{"formula": "technetium gallium germanide (Tc2Ga3Ge3)", "sg": "P21/c", "xc": "PBEsol", "formation energy [eV/atom]": -0.19}
{"formula": "Rb2MgSiO4", "sg": "I-4", "xc": "r2SCAN, of the electrons alone, at long wavelengths", "refractive index": 1.622, "birefringence": 0.007}
{"formula": "TlSe3Cl", "sg": "P2", "xc": "r2SCAN+rVV10", "calculated band gap [eV]": 1.54}
{"formula": "ordered In0.25Al0.75As", "sg": "P-43m", "xc": "r2SCAN+rVV10", "volume [Å³/atom]": 23.9}
{"formula": "pyrite-type osmium disulfide", "sg": "Pa-3", "xc": "r2SCAN", "electronic permittivity": 14.64, "lowest optical vibration at Γ [cm⁻¹]": 140, "highest vibration at Γ, with the longitudinal shift [cm⁻¹]": 460}
{"formula": "Co2Ge3Te3", "sg": "R-3", "xc": "r2SCAN+rVV10, averaged at 300 K", "mean hole mass [mₑ]": 0.16}
{"formula": "lead bromide iodide", "sg": "Aem2", "xc": "rev-vdW-DF2", "formation energy [eV/atom]": -0.73}
{"formula": "CsBF4", "sg": "P4/nbm", "xc": "r2SCAN", "electronic permittivity": 1.89, "lowest optical vibration [cm⁻¹]": -39, "highest vibration at Γ, with the longitudinal shift [cm⁻¹]": 1121}
{"formula": "Mo-Ir compound MoIr", "sg": "P4/mmm", "xc": "linear response in r2SCAN", "electron-phonon coupling λ": 0.38}
{"formula": "niobium molybdenum carbide (Nb6MoC6)", "sg": "R-3", "xc": "r2SCAN", "calculated band gap [eV]": 0.00}
{"formula": "Al2O2Se", "sg": "Cmc21", "xc": "r2SCAN+rVV10", "volume [Å³/atom]": 15.3}
{"formula": "radium tin sulfide (Ra3SnS)", "sg": "Pnma", "case": "temperature: 300", "xc": "Boltzmann equation in PET-MAD, on a structure that the potential relaxed and DFT didn't", "mean lattice thermal conductivity at 300 K by the Boltzmann equation in a learned potential [W/(m K)]": 0.45, "lattice thermal conductivity in its best direction at 300 K by the Boltzmann equation in a learned potential [W/(m K)]": 0.58, "lattice thermal conductivity in its worst direction at 300 K by the Boltzmann equation in a learned potential [W/(m K)]": 0.37, "ratio of the best direction's lattice thermal conductivity to the worst's at 300 K by the Boltzmann equation in a learned potential": 1.58, "mean lattice thermal conductivity with one isotope of each element at 300 K by the Boltzmann equation in a learned potential [W/(m K)]": 0.45, "mean width of the phonons, as a share of their frequency, at 300 K by the Boltzmann equation in a learned potential [%]": 6.3}
{"formula": "sodium rhodium fluoride (NaRhF4)", "sg": "Cmmm", "xc": "r2SCAN+rVV10", "net magnetic moment [μB/atom]": 0.00}
{"formula": "CsTl4Pb3", "sg": "R-3m", "xc": "r2SCAN", "net magnetic moment [μB/atom]": 0.00}
{"formula": "InGeSbO6", "sg": "P42nm", "case": "temperature: 300, bands: hse06, carriers: holes, doping: 19", "xc": "r2SCAN's bands fitted to HSE06's (with spin-orbit coupling)", "band gap of the bands used, in HSE06 with spin-orbit coupling [eV]": 2.75}
{"formula": "RaBeCl4", "sg": "I41/a", "case": "gap: HSE06, wavelength: 589, thickness: 500", "xc": "r2SCAN+rVV10 with independent particles and HSE06's gap, at 589 nm", "refractive index at 589 nm, if that lies below the direct gap": 1.75, "birefringence at 589 nm, if that lies below the direct gap": 0.007}
{"formula": "SrBeSbH", "sg": "P3m1", "xc": "r2SCAN+rVV10", "net magnetic moment [μB/atom]": 0.00}
{"formula": "potassium hexachloropalladate(IV)", "sg": "Fm-3m", "experiment": "volume = 24.86 Å³/atom (diffraction)", "xc": "HSE06", "volume [Å³/atom]": 26.8}
{"formula": "rhodium niobium selenide (RhNb3Se6)", "sg": "P6322", "xc": "r2SCAN", "formation energy [eV/atom]": -0.92}
{"formula": "Th-Ru compound Th7Ru3", "sg": "P63mc", "xc": "r2SCAN", "net magnetic moment [μB/atom]": 0.00}
{"formula": "strontium palladium hydride (SrPdH2)", "sg": "P42/mmc", "xc": "r2SCAN", "density [g/cm³]": 5.95, "cohesive energy [eV/atom]": 3.21, "states at Fermi level [per eV per atom]": 0.214}
{"formula": "cesium barium mercury antimonide (Cs2BaHgSb2)", "sg": "Pmc21", "xc": "r2SCAN+rVV10", "net magnetic moment [μB/atom]": 0.00}
{"formula": "rubidium cadmium phosphide (Rb4CdP2)", "sg": "R-3m", "case": "temperature: 300", "xc": "r2SCAN+rVV10", "share of the heat-carrying phonons' scattering that is by four-phonon collisions at 300 K by the Boltzmann equation in r2SCAN [%]": 13, "free path beyond which half of the heat is carried at 300 K by the Boltzmann equation in r2SCAN [nm]": 15.6}
{"formula": "Li2BAsO4", "sg": "Cc", "xc": "r2SCAN", "remark": "without LO-TO splitting", "highest zone-center phonon frequency [cm-1]": 1440}